Calculated properties

GGA-PBEsol run on Al2 In2 N1 P3 [C2, monoclinic] finished: formation energy = -0.40 eV/atom
r²SCAN run on cinnabar-type mercuric selenide [P3₂21, trigonal] finished: bulk modulus = 16 GPa; vs expt.: HgSe (zinc blende, F-43m): bulk modulus 51.6 GPa (high-pressure elastic constant measurement)
GGA-PBEsol run on intermetallic ScAg₂Al₃ [P6/mmm, hexagonal] finished: bulk modulus = 101 GPa
HSE run on KSrBiBr6 [P312] (remark: without LO-TO splitting) finished: highest zone-center phonon frequency = 154 cm-1
PET-OMAD-S+D3(BJ) (machine-learned potential) run on zirconium titanium tin sulfide (ZrTiSnS₆) [P3m1, trigonal] (remark: without LO-TO splitting) finished: highest zone-center phonon frequency = 372 cm-1
GGA-PBEsol run on intermetallic NbWMo₃ [Cmcm, orthorhombic] (remark: doubtful: it relaxed to a cell whose proportions differ from the given one's by over 8%) finished: formation energy = -0.09 eV/atom
r²SCAN run on potassium monoxide [Pnma, orthorhombic] finished: volume = 19.8 Å³/atom; vs expt.: K2O (Fm-3m): volume 22.22 Å³/atom (diffraction)
r²SCAN run on InGaAl3As5 [Imm2] finished: lattice constant a = 4.072 Å, lattice constant b = 4.072 Å, lattice constant c = 28.81 Å, density = 4.450 g/cm³, mean distance to the nearest neighbour = 2.478 Å